DFT results

hexachlorobenzene (C6Cl6) by r2SCAN+rVV10 → formation energy -0.13 eV/atom; vs observed: formation enthalpy = -127.6 kJ/mol (298 K, quoted from CRC Handbook)
ZnIn6Al2SnN10 [P1] by r²SCAN → formation energy -0.38 eV/atom